Computed values

Q: What does r2SCAN+D3(BJ)-ATM give for a Si-for-Sn substitution in wurtzstannite copper zinc tin sulfide (1 in 4)?
A: The theoretical largest spacing between adjacent energy levels near the Fermi level is 0.695 eV and the theoretical energy gap between occupied and unoccupied states is 0.695 eV.

Task: estimate the HISS result for the neutral Ba vacancy in barium yttrium oxide in Fd-3m (28-atom cell).
Answer: theoretical largest spacing between adjacent energy levels near the Fermi level 3.140 eV, theoretical energy gap between occupied and unoccupied states 1.710 eV, total spin moment per cell 2 Bohr magnetons and largest atomic spin magnetic moment 0.511 Bohr magnetons

Task: estimate the DD-RSH-CAM result for a neutral O vacancy (site 1 of 3) in Li2MnSiO4 in Pmn21 (32-atom cell).
Answer: theoretical largest spacing between adjacent energy levels near the Fermi level 5.490 eV, theoretical energy gap between occupied and unoccupied states 5.490 eV, total spin moment per cell 20 Bohr magnetons and largest atomic spin magnetic moment 4.664 Bohr magnetons

Q: What does r2SCAN+D3(BJ)-ATM give for Ga3AlP2As2 in P-4m2?
A: The theoretical largest spacing between adjacent energy levels near the Fermi level is 1.683 eV and the theoretical energy gap between occupied and unoccupied states is 1.683 eV.

Task: estimate the GGA-PBEsol result for Ba2Sc2O5 in P4/mmm.
Answer: theoretical largest spacing between adjacent energy levels near the Fermi level 1.525 eV and theoretical energy gap between occupied and unoccupied states 1.525 eV

Task: estimate the HSE result for a neutral Mg vacancy in Ca2MgSbBi in Cmc21 (30-atom cell).
Answer: theoretical largest spacing between adjacent energy levels near the Fermi level 0.633 eV and theoretical energy gap between occupied and unoccupied states 0.000 eV

Q: What does RS-DDH give for Sr3CaHf4O12 in Pm?
A: The theoretical largest spacing between adjacent energy levels near the Fermi level is 6.556 eV and the theoretical energy gap between occupied and unoccupied states is 6.556 eV.

Q: What does r²SCAN give for an O-for-N substitution (3-fold site) in trizirconium tetranitride in R-3m (1 in 28)?
A: The theoretical largest spacing between adjacent energy levels near the Fermi level is 1.425 eV and the theoretical energy gap between occupied and unoccupied states is 0.000 eV.
Measurements on undoped Zr3N4 (cubic Th3P4 type, I-43d) find a band gap of 1.6 eV (direct; spectroscopy combined with theory, soft X-ray spectroscopy).

Task: estimate the r2SCAN+rVV10 result for the neutral Ga vacancy (site 4 of 6) in Ga6AlP6As in R3m (42-atom cell) (remark: doubtful).
Answer: theoretical largest spacing between adjacent energy levels near the Fermi level 0.696 eV

Task: estimate the GGA-PBEsol result for a Re-for-Ge substitution (site 1 of 2) in germanium(IV) selenide in Fdd2 (1 in 12) (remark: doubtful).
Answer: theoretical largest spacing between adjacent energy levels near the Fermi level 0.304 eV
In the lab, undoped GeSe2 (amorphous) shows an optical gap of 2.18 eV (298 K, Tauc gap).

Task: estimate the r²SCAN result for a neutral S-on-Se antisite in a sheet of Ga4TeSeS2 (32-atom cell).
Answer: theoretical largest spacing between adjacent energy levels near the Fermi level 1.954 eV and theoretical energy gap between occupied and unoccupied states 1.954 eV

Task: estimate the HSE result for germanium oxide in I-4.
Answer: theoretical largest spacing between adjacent energy levels near the Fermi level 5.772 eV and theoretical energy gap between occupied and unoccupied states 5.772 eV
Experimentally, GeO2 (rutile, P42/mnm) has a band gap of 4.68 eV (10 K, optical absorption).

Q: What does r²SCAN give for a Ge-for-O substitution in cubic cerium(IV) oxide (6.25% Ge)?
A: The theoretical largest spacing between adjacent energy levels near the Fermi level is 1.655 eV and the theoretical energy gap between occupied and unoccupied states is 0.229 eV.
Experiment gives undoped CeO2 (Fm-3m) a band gap of 3.2 eV (approximate value).

Task: estimate the r²SCAN result for a neutral In-on-Ga antisite (site 3 of 5) in InGa7Sb8 in Pmm2 (32-atom cell).
Answer: theoretical largest spacing between adjacent energy levels near the Fermi level 0.354 eV and theoretical energy gap between occupied and unoccupied states 0.354 eV

Q: What does r2SCAN+D3(BJ)-ATM give for a Si-for-Ga substitution in GaAl2B2N5 in Imm2 (1 in 5) (remark: doubtful: the cells may differ in a second way, such as a distortion that only some of them made, so their differences needn't come from the stated change)?
A: The theoretical largest spacing between adjacent energy levels near the Fermi level is 3.311 eV.

Q: What does vdW-DF3-opt2 give for a Cd-for-Cu substitution in CuAl2Se3I in Cm (25% Cd)?
A: The theoretical largest spacing between adjacent energy levels near the Fermi level is 0.950 eV and the theoretical energy gap between occupied and unoccupied states is 0.000 eV.